First-principles data

lanthanum copper oxyselenide (LaCuOSe) in P4/nmm, under biaxial strain of -0.8% in the (001) plane / GGA-PBEsol / energy relative to the unstrained cell: 1.195 meV/atom / mean in-plane stress, positive in tension: -1.277 GPa
RuCoNiSi₆ in P3m1, under biaxial strain of +1.5% in the (0001) plane / GGA-PBE / density of states within about 0.2 eV of the Fermi level: 0.336 states/eV per atom
RuIn₃ in P4₂/mnm, [001] axis strained by +3%, remaining dimensions unchanged / r²SCAN / mean electron effective mass: 0.72 m_e
CuGeSb₂Te₅ in P3m1 / rev-vdW-DF2 / density of states within about 0.2 eV of the Fermi level: 0.466 states/eV per atom
nickeline (NiAs) in P63/mmc, at 10 GPa / LDA (remark: doubtful) / mean Fermi velocity: 5.960 10⁵ m/s
Ge2Si in P3m1, +1.5% uniaxial strain along [11-20], other dimensions held / HSE06@PBE / theoretical smallest direct gap: 0.958 eV
Ba₂Ni₂OS₂F₂ in I4/mmm / PET-OMat-S (machine-learned potential) / shear modulus (Hill average): 38.36 GPa / Young's modulus (Hill average): 97.28 GPa / elastic constant C11: 134.4 GPa / elastic constant C12: 58.75 GPa / elastic constant C13: 42.35 GPa / elastic constant C33: 90.80 GPa
Sc5SbSe2Te7 in P3m1 / r2SCAN+rVV10 / volume: 29.0 Å³/atom
As₂Te₂O in R3m / SevenNet-l3i5+D3(BJ) (machine-learned potential) / volume: 20.6 Å³/atom
Mn2Fe5NiB4 in Pm / PET-OMat-S (machine-learned potential) (remark: without LO-TO splitting) / highest zone-center phonon frequency: 552 cm-1
δ-Ni₂Al₃ in P-3m1 / GGA-PBE / density of states within about 0.2 eV of the Fermi level: 0.288 states/eV per atom
Sr3PbTi2O9 in P4/mmm / GGA-PBE / density: 5.876 g/cm³ / mean distance to the nearest neighbour: 2.148 Å / lattice constant a: 4.064 Å / lattice constant c: 12.14 Å / mean distance from the Pb site to its 6 nearest neighbours: 2.091 Å
InGaSeTe in R3m, under biaxial strain of -2% in the (0001) plane / LDA / lowest optical phonon at the zone centre (negative if imaginary): 42.06 cm⁻¹
SnMoSe₄ in P2/m / r2SCAN+rVV10 (remark: doubtful: it includes the strain energy of another functional's geometry) / formation energy: -0.38 eV/atom
WSSe, sheet / GGA-PBE (remark: doubtful) / electron affinity: 4.06 eV
HfSnS₂Se₂ in P3m1, under biaxial strain of -3% in the (0001) plane / PBEsol0 / theoretical smallest direct gap: 2.587 eV
InTaCl₈ in P2 / PET-OMat-S+D3(BJ) (machine-learned potential) / volume: 27.9 Å³/atom
Co₂NiSi₆ in P-3m1, under biaxial strain of -3.6% in the (0001) plane / GFN1-xTB (tight binding) (remark: without LO-TO splitting) / highest zone-center phonon frequency: 388 cm-1
LaYAl₂O₆ in Imm2 / LDA (remark: doubtful) / hole mass (harmonic mean over directions): 1.003 m_e
Ru₃Co₃Ni in R3m, uniaxially strained by -1.5% along [0001] / GGA-PBEsol / mean transverse strain: 0.305 %
MnZnS₂ in P-3m1, with the lattice vectors of MnZnSe₂ / r²SCAN / net magnetic moment: 1.25 μB/atom
Fe3Ge in Pm-3m / GGA-PBEsol / formation energy: -0.13 eV/atom
Sr₂HfTiO₆ in Pmm2, applied [010]–[100] shear of +4.5% / GGA-PBEsol / energy relative to the unstrained cell: 7.701 meV/atom / shear stress: 4.249 GPa
Ta2O5 in Cm, +1.5% uniaxial strain along [001] / HSE06@PBE / theoretical smallest direct gap: 4.966 eV; vs expt.: unstrained Ta2O5 (Amm2): band gap 4.0 eV (powder, diffuse reflectance)